DFT results

CaCdBr4 [P2/m] | DFT (LDA) | volume: 28.5 Å³/atom
Sn [Fm-3m] | DFT (LDA) | volume: 26.0 Å³/atom; vs observed: Sn (I41/amd): volume 27.05 Å³/atom (diffraction)
zinc-blende SiGe [F-43m] | PW91 | volume: 21.9 Å³/atom
TiSnS4 [C2/m] | PBE+D3(BJ) | volume: 20.4 Å³/atom
ZrSnS4 [Imma] | DFT-r2SCAN | volume: 23.9 Å³/atom
Li3Bi [P63/mmc] | PET-OMat-S (machine-learned potential) | volume: 21.2 Å³/atom
AlBP2 [P-4m2] | DFT-PBEsol | volume: 15.7 Å³/atom
Nb3AsP2 [Imm2] | DFT-PBE | volume: 16.6 Å³/atom
VAsBr [P3m1] | PBE+D3(BJ) | volume: 19.4 Å³/atom
Cs2Au2I5Cl [I4mm] | DFT-PBEsol | volume: 38.2 Å³/atom
HfZrTi2O8 [Pm] | PET-MAD-S 1.6 (machine-learned potential) | volume: 10.8 Å³/atom
δ′-Ti2N [I41/amd] | PET-OMAD-S (machine-learned potential) | volume: 12.3 Å³/atom; vs observed: volume 12.58 Å³/atom (diffraction)
In2PBr [Pmn21] | DFT (LDA) | volume: 28.1 Å³/atom
SnS2 [Fd-3m] | DFT-PBEsol | volume: 23.2 Å³/atom
BeZnTa6Ga2 [Amm2] | DFT-PBEsol | volume: 15.6 Å³/atom
corundum-type In2S3 | DFT (LDA) | volume: 21.3 Å³/atom; vs observed: volume 21.83 Å³/atom (diffraction)